First-principles data

Lu3TeS2Br3 (#11) by HSE06 → calculated E_gap 2.23 eV
RhCoSc2 (#225) by r2SCAN → calculated E_gap 0.00 eV
GaFeLa2O6 (#14) by r2SCAN+U → calculated E_gap 2.41 eV
B-V2O5 (C2/c) by r2SCAN+U → calculated E_gap 1.69 eV; vs experimental value: V2O5 (orthorhombic layered (Pmmn)): optical gap = 2.38 eV (optical reflectance)